According to Stillinger-Weber (force field), Zn3STe2 (010) in Cm, no. 8 (film thickness 12.6 Å) has a surface energy of 0.83 J/m2.

According to LAK, NbTi3O8 in Cmmm (remark: doubtful: it includes the strain energy of another functional's geometry) has an energy of formation of -3.21 eV/atom.

At the r2SCAN meta-GGA level, CdSnSeTe (11-20) in R3m, no. 160 (film thickness 8.5 Å) shows a computed smallest direct gap of 1.190 eV.

At the DFT (PBEsol) level, B1 cesium iodide (001) (film thickness 15.3 Å) shows a mean distance to the nearest neighbour of 3.790 Å, a distance between the film's outermost nuclei of 11.45 Å and a shortest distance between two atoms of 3.776 Å.

According to DFT-LDA, AlTiN2 in P3m1, no. 156 has a density of states within about 0.2 eV of the Fermi level of 0.581 states/eV per atom and a mean Fermi velocity of 1.848 10⁵ m/s.

At the optB88-vdW level, AlGaScN3 (010) in Imm2, no. 44 (film thickness 8.8 Å) (remark: doubtful: it includes the strain energy of another functional's geometry) shows a surface energy of 1.28 J/m2.

At the DFT (PBEsol) level, Ga substituting for Ti in strontium titanate (SrTiO3) in Pm, no. 6 (sublattice concentration 1/6) shows a lattice constant a of 3.896 Å, a lattice constant b of 3.896 Å, a lattice constant c of 3.899 Å, a mean distance from the doped site to its 6 nearest neighbours of 1.972 Å and a change in volume per atom of -0.027 %.

At the r2SCAN+rVV10 level, FeV (110) in Pm-3m, no. 221 (film thickness 16.1 Å) (remark: doubtful) shows a density of states within about 0.2 eV of the Fermi level of 0.860 states/eV per atom, a spin polarisation near the Fermi level of 25.37 % and a largest spin moment on one atom of 1.993 μB.

At the PET-OMAD-S (machine-learned potential) level, La2Au6SnSiAl2 in C2/m shows a bulk modulus of 103 GPa.

According to DFT (PBE), wurtzite SiGe in P63mc has a density of 3.788 g/cm³, a mean distance to the nearest neighbour of 2.425 Å, a lattice constant a of 3.953 Å, a lattice constant c of 6.526 Å, a mean distance from Si to its 4 nearest neighbours of 2.429 Å and a mean distance from Ge to its 4 nearest neighbours of 2.429 Å.

According to DFT (PBE), Li substituting for Mg (site 1 of 2) in TiMg2GeO6 in R3, no. 146 (sublattice concentration 1/8) has a lattice constant a of 5.058 Å, a lattice constant c of 13.97 Å, a mean distance from the doped site to its 6 nearest neighbours of 2.194 Å and a change in volume per atom of 0.186 %.

According to DFT (PBE), I substituting for Te in Sn2SeTe in R-3m, no. 166 (12.5% I doping) has a lattice constant a of 4.418 Å, a lattice constant c of 43.63 Å, a mean distance from the doped site to its 6 nearest neighbours of 3.334 Å and a change in volume per atom of 1.965 %.

According to vdW-DF2, MnCdTe2 in R3m, no. 160 (remark: not the ground state) has a largest spin moment on one atom of 4.660 μB.

At the rSCAN level, neutral P on the As site (site 2 of 4) in Ga5PAs4 in Cm, no. 8 (30-atom simulation cell) shows a computed widest gap near the Fermi level of 1.177 eV and a computed gap between filled and empty levels of 1.177 eV. In experiments on undoped Ga5PAs4 (alloy, F-43m), the band gap is 1.62 eV (300 K).

According to WC, the (10-10) surface plane of zirconium nitride (ZrN) in P6_3/mmc, no. 194 (film thickness 5.5 Å) has a work function of 2.72 eV. Measurements on ZrN (Fm-3m) find a work function of 3.9 eV.

According to DFT (PBE), In substituting for Sn (site 2 of 2) in Sn3HfO8 in P2/m, no. 10 (sublattice concentration 1/6) has a substitution energy of 2.15 eV.

At the PBE+D4 level, 4H-Cu in P63/mmc shows a density of states within about 0.2 eV of the Fermi level of 0.313 states/eV per atom and a mean Fermi velocity of 9.823 10⁵ m/s.

According to MACE-MPA-0 (machine-learned potential), ReMnSb8 in P1, no. 1 has an energy of formation of 0.13 eV/atom.

At the DFT (PBEsol) level, antifluorite rubidium selenide (111) (film thickness 13.8 Å) shows a surface energy of 0.15 J/m2.

According to DFT-LDA, NbTaV2O8 in Pmm2, no. 25 (remark: doubtful: it includes the strain energy of another functional's geometry) has an energy of formation of -2.70 eV/atom.

At the DFT (PBEsol) level, HZO (HfZrO4) in P2_1/c, no. 14 shows a computed smallest direct gap of 3.562 eV.

According to HSE06@PBE, AlGaB2N4 (010) in Cm, no. 8 (film thickness 4.2 Å) (remark: doubtful: differences from other cells or methods may come from unequal k-meshes, smearings or other settings) has an electron affinity of 3.57 eV.

At the DFT (PBEsol) level, N substituting for C (next to 6 Ta) in tetratantalum hafnium pentacarbide (HfTa4C5) in C2/m, no. 12 (sublattice concentration 1/15) shows a lattice constant a of 10.47 Å, a lattice constant b of 3.159 Å, a lattice constant c of 7.741 Å, a mean distance from the doped site to its 6 nearest neighbours of 2.275 Å and a change in volume per atom of -0.218 %.

According to DFT-LDA, Cd substituting for Ga (site 2 of 3) in Ga3InO6 in R3, no. 146 (sublattice concentration 1/12) has a net spin moment of the cell of 1 μB and a largest spin moment on one atom of 0.090 μB.

At the PBE+D3(BJ) level, a free-standing 2D crystal of GaInSe2 in P-3m1, no. 164 (3-layer stack) shows a mean distance to the nearest neighbour of 2.572 Å, a height between the outermost atoms of 21.54 Å and a mean spacing of the layers of 8.208 Å.

According to PW91, Sn4CuAu3 (100) in C2/m, no. 12 (film thickness 5.5 Å) has a work function of 4.18 eV.

According to PET-OMAD-S (machine-learned potential), zinc-blende gallium arsenide (110) (film thickness 6.1 Å) has a surface energy of 0.67 J/m2. As measured, it has a surface energy of 0.87 J/m² ((110) face, fracture energy, fracture experiments).

At the DFT (PBEsol) level, a free-standing 2D crystal of Zr3HfSe4Te3S (remark: doubtful: the cell and its end members may not have kept one structure) shows an energy of mixing from Hf4Se4Te3S and Zr4Se4Te3S as such sheets of -0.799 meV/atom.

At the DFT-LDA level, beta1-ZnNi (110) (film thickness 7.7 Å) shows a work function of 4.37 eV.

At the SCAN level, Au substituting for Cu in Al3CuNi in P-3m1, no. 164 (sublattice concentration 1/6) (remark: doubtful: it includes the strain energy of another functional's geometry) shows a substitution energy of -0.66 eV.

According to WC, the neutral Cu vacancy in copper gallium sulfide (CuGaS2) in P3m1, no. 156 (biaxially strained by -4.5% in the (0001) plane, supercell of 36 atoms, pure-element chemical potentials) (remark: doubtful: it includes the strain energy of another functional's geometry) has a defect formation energy of -0.14 eV.

According to r2SCAN meta-GGA, the neutral Sc vacancy (site 1 of 2) in bixbyite scandium oxide (40-atom supercell, Sc-rich conditions) has a defect formation energy of 14.67 eV.